DFT results

formula & symmetry & system & method & calculated smallest direct gap [eV] & experimental value \\
\hline
nitratine (sodium nitrate) & R-3c & - & RPBE & 3.296 & - \\
galena (PbS) & Fm-3m & +1.5% uniaxial strain along [001] & GW (G0W0@PBE) & 0.667 & unstrained PbS (rocksalt, Fm-3m): smallest direct gap = 0.41 eV (300 K) \\
lead fluorosilicate & R-3 & -1% equibiaxial strain in (10-10) & LDA & 5.637 & - \\
GeSiO4 & Cmmm & in the unit cell of SnSiO4 & GW (G0W0@PBE) & 2.905 & - \\
Pb2SnTe4 & Ama2 & - & PBE0@PBE & 1.838 & - \\
3C-SiC & F-43m & - & PBE+D3 & 4.541 & smallest direct gap = 6.0 eV (cubic, 300 K) \\
Cd2Hg2SeTe3 & R3m & - & B3LYP & 0.439 & - \\
GaAl6As6Sb & R3m & -1.5% equibiaxial strain in (0001) & GGA-PBEsol & 0.200 & - \\
MgZnO2 & P4/mmm & - & LAK & 3.821 & MgZnO2 (alloy, P63mc): band gap = 4.5 eV (film) \\
WMo3O12 & Pm & - & r2SCAN+rVV10 & 2.659 & - \\
wurtzite zinc oxide & P6_3mc & uniaxially strained by +3% along [0001] & GW (G0W0@PBE) & 1.907 & unstrained ZnO (P63mc): band gap = 3.2 eV (bulk) \\
SnPBr & P3m1 & in the unit cell of SnAsBr & HSE06 & 1.707 & - \\
PI3 & R-3 & at 8 GPa & GLLB-SC & 2.086 & - \\
BST50 & Fm-3m & uniaxially strained by -0.5% along [110] & GLLB-SC & 3.794 & BaSrTi2O6 (alloy, Pm-3m): smallest direct gap = 3.96 eV (film, optical transmittance) \\
InGa5N6 & P3m1 & -1.5% equibiaxial strain in (0001) & GGA-PBEsol & 0.735 & - \\
niobium pentoxide & Pmmn & - & HSE06@PBE & 4.888 & Nb2O5 (orthorhombic, Pbam): band gap = 3.5 eV \\